Calculated properties

CaCdBr4, freestanding sheet
functional: HSE06
electron affinity (EA): 3.69 eV

β-Ga2O3(1 0 0) slab, 17.9 Å thick
functional: PBEsol
electron affinity (EA): 4.87 eV
experiment: electron affinity 4 eV (single crystal, (100) face, photoemission spectroscopy)

low cristobalite (SiO2), (1 0 0) face, 12.7 Å thick
functional: HSE06
electron affinity (EA): 4.51 eV
experiment: SiO2 (amorphous): electron affinity 0.9 eV (298 K)

CuAgBr2(11-20) slab (space group No. 160), 8.1 Å thick
functional: RPBE
electron affinity (EA): 4.04 eV